Computed values

Q: What does r2SCAN give for Ga2Rh3Ba in P6/mmm, hexagonal?
A: The computed energy gap is 0.00 eV.

Q: What does r2SCAN give for Ir3Zr5C in P63/mcm, hexagonal?
A: The computed energy gap is 0.00 eV.

Task: estimate the GW (G₀W₀@r²SCAN) result for In2LiPS2 in I-4m2, tetragonal (start: r²SCAN).
Answer: computed energy gap 2.48 eV

Task: estimate the r2SCAN result for GaMgGe in P4/nmm, tetragonal.
Answer: computed energy gap 0.00 eV

Task: estimate the r2SCAN result for ThGeP2N6 in P1, triclinic.
Answer: computed energy gap 2.79 eV

Task: estimate the GW (G₀W₀@r²SCAN) result for Ge3As2Te6 in R-3m, rhombohedral.
Answer: computed energy gap 0.26 eV

Task: estimate the PBE result for Bi2Te3 in R-3m, rhombohedral.
Answer: computed energy gap 0.59 eV
Measurements on Bi2Te3 (R-3m) find a band gap of 0.13 eV (trigonal).

Q: What does HSE06 give for chalcopyrite ZnGeSb2 in I-42d?
A: The computed energy gap is 0.60 eV.

Q: What does evGW0 give for RbO2H in Cmc21, orthorhombic?
A: The computed energy gap is 6.56 eV.

Q: What does HSE06 give for GaAcO3 in Cmcm, orthorhombic?
A: The computed energy gap is 3.85 eV.

Task: estimate the HSE06 result for Pb3O5C in Pna21, orthorhombic.
Answer: computed energy gap 3.52 eV

Task: estimate the HSE06 result for half-Heusler TiRhSb in F-43m.
Answer: computed energy gap 1.49 eV

Q: What does GW (G₀W₀@r²SCAN) give for Cd3Li2SiAs4 in I-42m, tetragonal (start: r²SCAN)?
A: The computed energy gap is 0.65 eV.

Task: estimate the PBEsol result for RuTh3 in Cmcm, orthorhombic.
Answer: computed energy gap 0.00 eV

Q: What does HSE06 give for Ba2Ge5Si3O18 in P-6, hexagonal?
A: The computed energy gap is 5.39 eV.

Task: estimate the HSE06 result for Sn2AlCuP4 in I-42m, tetragonal.
Answer: computed energy gap 1.14 eV

Task: estimate the HSE06 result for Hg2As3Br in C2/c, monoclinic.
Answer: computed energy gap 1.46 eV

Q: What does r2SCAN give for Li2PtGa in P42/mmc?
A: The computed energy gap is 0.00 eV.

Task: estimate the HSE06 result for NbMg2N3 in Cc, monoclinic.
Answer: computed energy gap 2.40 eV

Q: What does r²SCAN+D4 give for Nb2LiSe4 in P-3m1, trigonal?
A: The computed energy gap is 0.00 eV.

Task: estimate the r²SCANh result for BiAcO2Se in Cm, monoclinic.
Answer: computed energy gap 2.73 eV

Q: What does r2SCAN give for Tl2BiInS4 in R-3m?
A: The computed energy gap is 0.74 eV.

Task: estimate the r²SCAN+rVV10 result for Si2TeO7 in P-1, triclinic.
Answer: computed energy gap 3.80 eV

Q: What does r²SCAN+rVV10 give for Ta2PdSe6 in C2/m, monoclinic?
A: The computed energy gap is 0.00 eV.
Measurements on it find a band gap of 0 eV (a metal, no gap).